First-principles data

Ge2 Si2 Ti1 W1 (Amm2, No. 38) / DFT-r2SCAN / density 8.256 g/cm^3 / mean nearest-neighbor separation 2.655 Å / cell parameter a 4.621 Å / b 4.637 Å / unit-cell parameter c 8.132 Å / ⟨d⟩ from the Ti site to its 10 NNs 2.681 Å
ZrTiS4 (Cmmm) / MACE-MPA-0 (machine-learned potential) / formation energy from the elements -1.3 eV atom⁻¹
Ba1 O2 Zn1 (P3₁21, No. 152) / rigid-ion Morse (force field) / volume 17 Å³ per atom; vs observed: volume = 17.00 Å³/atom (diffraction)
Bi4PO4I (C2/m) / SevenNet-0 (machine-learned potential) / volume 20 Å³ per atom
Al1 Ga1 N1 P1 (Pmm2, No. 25) / DFT-PBE (remark: without LO-TO splitting) / top zone-centre optical mode 551 1/cm
C1 Hf1 Si1 W1 (R3m, No. 160), under biaxial strain of -0.8% in the (0001) plane / DFT-r2SCAN / strain perpendicular to the (0001) plane 0.927 %
Ag2 Au1 Ni3 (P3̄m1, No. 164) / DFT-PBE / out-of-plane (c-axis) ρλ product 8.703 10⁻¹⁶ Ω m²
CaCu5-type YCo₅, -1.5% (101̄0) biaxial strain, out-of-plane dimension fixed / MACE-MPA-0 (machine-learned potential) / E_strained − E_unstrained 7.082 meV atom⁻¹ / half-trace of the in-plane stress tensor (compression negative) -5.722 GPa
Hf1 Se1 (P6̄m2, No. 187) / DFT-r2SCAN / calculated energy band gap 0.0 eV
Al2 B2 O7 Sr1 (R32, No. 155) / r2SCAN+rVV10 (remark: doubtful) / harmonic average of the effective mass of holes over crystal directions 4.543 m₀
Eu2AlSi6 (C2/m) / PBE+U / volume 20 Å³ per atom
C1 V1 (P6̄m2, No. 187), under biaxial strain of -1% in the (0001) plane / MACE-MPA-0 (machine-learned potential) (remark: without LO-TO splitting) / top zone-centre optical mode 506 1/cm
soda niter (NaNO₃), under biaxial strain of -3% in the (0001) plane / DFT-r2SCAN / volume 12 Å³ per atom; vs observed: unstrained NaNO3 (R-3c): volume = 12.28 Å³/atom (diffraction)
zinc-blende ZnO, under uniaxial strain of -0.8% in the [111] direction / DFT-PBE / cell parameter a 4.614 Å / density 5.504 g/cm^3 / mean nearest-neighbor separation 1.997 Å / shortest Zn–X distance (X in the first shell) 1.997 Å / longest Zn–X distance (X = first-shell neighbor) 1.998 Å / mean transverse strain ε_trans 0.234 %; vs observed: unstrained ZnO (zinc-blende, F-43m): a = 4.47 Å; unstrained ZnO (zincite, P63mc): density = 5.61 g/cm³
Al1 Ga1 O3 (R3c, No. 161), under biaxial strain of -1% in the (0001) plane / DFT (LDA) / volume 9 Å³ per atom
Ge1 Si1 (R3̄m, No. 166), under biaxial strain of +2% in the (0001) plane / SevenNet-l3i5 (machine-learned potential) / E_strained − E_unstrained 8.616 meV atom⁻¹ / half-trace of the in-plane stress tensor (compression negative) 3.059 GPa
HfTaAlC (P-3m1) / DFT-PBEsol (remark: doubtful: it includes the strain energy of another functional's geometry) / formation energy from the elements -0.7 eV atom⁻¹
B2 N4 Sc1 Y1 (P2/m, No. 10) / DFT (LDA) / density 4.584 g/cm^3 / mean nearest-neighbor separation 1.836 Å / cell parameter a 5.573 Å / b 2.648 Å / unit-cell parameter c 5.688 Å / lattice angle β of the conventional cell 114.1 degrees
Al1 Ga5 N6 (P3m1, No. 156) / GFN1-xTB (tight binding) / volume 13 Å³ per atom
Al1 La1 O6 Sn1 Ti1 (F4̄3m, No. 216) / TPSS (remark: doubtful) / harmonic average of the effective mass of holes over crystal directions 0.851 m₀
TiNbRu2 (P4/mmm) / MACE-MPA-0 (machine-learned potential) / polycrystalline shear modulus in the Voigt-Reuss-Hill approximation 47.97 GPa / VRH-averaged elastic modulus E 133.5 GPa / elastic constant C11 274.8 GPa / elastic constant C12 152.3 GPa / elastic constant C13 188.2 GPa / elastic constant C33 240.4 GPa
As1 Co2 Cu2 Sb1 (P4mm, No. 99) / DFT-PBE / magnetic moment per atom 0.1 μB/atom
Ag5 Ir5 Na1 Y1 (Cmm2, No. 35), at a pressure of 12 GPa / PBE+rVV10L / mean density of states in a window of roughly ±0.4 eV centred on E_F 0.607 states/eV per atom
Fe6 Ge4 Si2 Tm1 (Cmcm, No. 63) / DFT-PBE / formation energy from the elements -0.3 eV atom⁻¹